Q: What does PBEsol give for Sn2Cr (Fddd, orthorhombic)?
A: The average volume per atom is 18.6 Å^3/atom.
In experiments on it, the volume is 19.60 Å³/atom (diffraction).

Task: estimate the HSE06 result for HgAg2SiS4 (Pmn21, orthorhombic) (ε_biax = -1.5% in the (001) plane).
Answer: average volume per atom 22.2 Å^3/atom

Task: estimate the PBEsol result for anti-K2NiF4-type K4OBr2 (ε_[110] = +2%, uniaxial).
Answer: average volume per atom 31.1 Å^3/atom
When unstrained K4OBr2 (I4/mmm) is measured, the volume is 31.25 Å³/atom (diffraction).

Q: What does r²SCAN+D3(BJ) give for LaF2I (R-3m) (+3% biaxial strain in the (0001) plane)?
A: The average volume per atom is 23.1 Å^3/atom.

Task: estimate the PET-MAD-S 1.6 (machine-learned potential) result for CaSiBr6 (R-3, rhombohedral).
Answer: average volume per atom 28.7 Å^3/atom

Task: estimate the r²SCAN result for W6PtRh (P4/mmm) (at 4.5 GPa).
Answer: average volume per atom 15.3 Å^3/atom

Task: estimate the PBEsol result for AlNi4Hf2Mg (P-3m1, trigonal).
Answer: average volume per atom 14.4 Å^3/atom

Q: What does PET-OMat-S (machine-learned potential) give for AuAg5 (C2/m) (at 16 GPa)?
A: The average volume per atom is 15.8 Å^3/atom.

Task: estimate the PET-OMat-S (machine-learned potential) result for V3Re2Al (P4/mmm).
Answer: average volume per atom 14.1 Å^3/atom

Q: What does HISS give for Ca3C (Cmme)?
A: The average volume per atom is 29.8 Å^3/atom.

Task: estimate the HSEsol result for V6TaZr (Amm2, orthorhombic).
Answer: average volume per atom 14.7 Å^3/atom

Task: estimate the PBEsol result for K4RbCsI6 (C2/m, monoclinic).
Answer: average volume per atom 46.0 Å^3/atom

Q: What does HSE06 give for BiMn2Na3O6 (C2/m, monoclinic) (pressurized to 5 GPa)?
A: The average volume per atom is 11.7 Å^3/atom.

Task: estimate the SevenNet-l3i5 (machine-learned potential) result for Ce2O2Cl5 (Cmmm) (-2.25% biaxial strain in the (010) plane).
Answer: average volume per atom 28.8 Å^3/atom

Task: estimate the r²SCAN result for Fe5Al3 (Cmmm) (+1.5% uniaxial strain along [001]) (remark: doubtful: it relaxed to a cell whose proportions differ from the given one's by over 8%).
Answer: average volume per atom 12.7 Å^3/atom

Task: estimate the PET-OMat-S (machine-learned potential) result for CoNiAgAl3 (P4mm).
Answer: average volume per atom 13.4 Å^3/atom

Task: estimate the GAM result for pyrite-type lead dioxide (Pa-3, cubic).
Answer: average volume per atom 13.8 Å^3/atom
In experiments on PbO2 (P42/mnm), the volume is 13.88 Å³/atom (diffraction).

Task: estimate the PBEsol result for Ir3Ru3ZrHf2Sc3 (Imm2, orthorhombic) (ε_biax = -2.25% in the (010) plane).
Answer: average volume per atom 16.0 Å^3/atom

Q: What does PET-OMat-S (machine-learned potential) give for Al6Nb (C2/m, monoclinic) (ε_[001] = +1.6%, uniaxial)?
A: The average volume per atom is 16.9 Å^3/atom.

Task: estimate the r²SCAN result for ScPd5In2 (I4/mmm).
Answer: average volume per atom 16.7 Å^3/atom

Task: estimate the PBEsol result for Al6GaNAs6 (Cm, monoclinic) (ε_[100] = -1.2%, uniaxial).
Answer: average volume per atom 20.4 Å^3/atom

Q: What does PBEsol give for Co3Cu2 (R-3m)?
A: The average volume per atom is 10.8 Å^3/atom.

Q: What does PET-OMat-S (machine-learned potential) give for PbGeSi4N8 (I-4)?
A: The average volume per atom is 11.2 Å^3/atom.

Q: What does HSE03 give for PdSr3La (I4mm, tetragonal)?
A: The average volume per atom is 44.8 Å^3/atom.

Q: What does LDA give for MnCa2I6 (P-31m, trigonal) (pressurized to 0.5 GPa)?
A: The average volume per atom is 34.2 Å^3/atom.

Q: What does r²SCAN give for ZnMgGe (P63/mmc, hexagonal)?
A: The average volume per atom is 18.6 Å^3/atom.

Task: estimate the rev-vdW-DF2 result for W3ZrS7Te (P3m1) (-1.6% biaxial strain in the (0001) plane).
Answer: average volume per atom 19.2 Å^3/atom

Q: What does r²SCAN give for Ga2Ti5N3 (R-3m, rhombohedral) (pressurized to 4 GPa)?
A: The average volume per atom is 12.0 Å^3/atom.

Task: estimate the MACE-MPA-0 (machine-learned potential) result for AlGaZnS4 (I-4, tetragonal).
Answer: average volume per atom 21.6 Å^3/atom

Q: What does r²SCAN give for ordered Ir3Sn0.5Ge0.5 (P4/nbm, tetragonal)?
A: The average volume per atom is 15.1 Å^3/atom.

Q: What does r²SCAN give for Sr2PbO4 (strontium orthoplumbate) (I4/mmm, tetragonal)?
A: The average volume per atom is 16.3 Å^3/atom.
As measured, Sr2PbO4 (Pbam) has a volume of 15.47 Å³/atom (diffraction).

Task: estimate the PBEsol result for TiZrSnBaO6 (P4mm, tetragonal) (ε_biax = -2.25% in the (001) plane).
Answer: average volume per atom 13.7 Å^3/atom